DFT results

## half-Heusler HfNiSn (space group F-43m)
revPBE results
energy of formation: -0.59 eV/atom

## TaNi3 (space group P21/m)
r²SCAN results
lattice constant a: 4.497 Å
lattice constant b: 5.070 Å
lattice constant c: 8.554 Å
cell angle β: 100.85 degrees
observed: a = 4.532, b = 5.125, c = 8.632 Å (quoted cell, on the paper's own axes)

## rock salt EuSe
PBE0 results
static permittivity: 12.8
observed: static permittivity 9.5 (cubic)

## EuSe2 (space group I4/mcm)
BEEF-vdW results
volume: 27.4 Å³/atom